{"compound": "AlV", "space_group": "Pmma, No. 51", "method": "rSCAN", "remark": "doubtful: it includes the strain energy of another functional's geometry", "formation enthalpy [eV per atom]": -0.26}
{"compound": "W₂HgZn₃O₈", "space_group": "P1, No. 1", "system": "+2.4% axial strain in the [001] direction", "method": "DFT (r2SCAN)", "remark": "without LO-TO splitting", "highest phonon wavenumber at q = 0 (without LO–TO splitting) [cm⁻¹]": 902}
{"compound": "TiBa₂OS₃", "space_group": "Immm, No. 71", "method": "DFT (PBEsol)", "volume [Å³/atom]": 21.8}
{"compound": "K₃FrI₄", "space_group": "Cmmm, No. 65", "method": "PBEsol+SOC", "calculated E_g^dir [eV]": 3.241}
{"compound": "Zn₂MgBeTe₄", "space_group": "P4̄2m, No. 111", "method": "TM", "volume [Å³/atom]": 27.5}
{"compound": "Zr3S2Se4", "space_group": "R3", "system": "-1% uniaxial strain along [0001]", "method": "PET-OMat-S+D3(BJ) (machine-learned potential)", "volume [Å³/atom]": 23.4}
{"compound": "Mo₃SSe₂Te₃", "space_group": "P3m1, No. 156", "method": "r²SCAN+rVV10", "formation enthalpy [eV per atom]": -0.35}
{"compound": "3R-NbSe₂", "method": "r²SCAN+rVV10", "volume [Å³/atom]": 22.4, "lab value": "volume = 21.62 Å³/atom (diffraction)"}
{"compound": "ZnCd₂O₃", "space_group": "Cc, No. 9", "method": "GW (G₀W₀@HSE06)", "calculated band gap [eV]": 1.32}
{"compound": "ZrSi2", "space_group": "P6422", "system": "on the lattice of TaSi2", "method": "hybrid DFT (HSE06)", "near-Fermi-level density of states (DOS, window half-width ≈ 0.2 eV) [states/eV per atom]": 0.317}
{"compound": "CdK₂SiSe₄", "space_group": "I4̄2m, No. 121", "method": "BEEF-vdW", "remark": "without LO-TO splitting", "highest phonon wavenumber at q = 0 (without LO–TO splitting) [cm⁻¹]": 381}
{"compound": "PdSrP", "space_group": "P6₃/mmc, No. 194", "method": "PBEsol+SOC", "near-Fermi-level density of states (DOS, window half-width ≈ 0.2 eV) [states/eV per atom]": 0.592}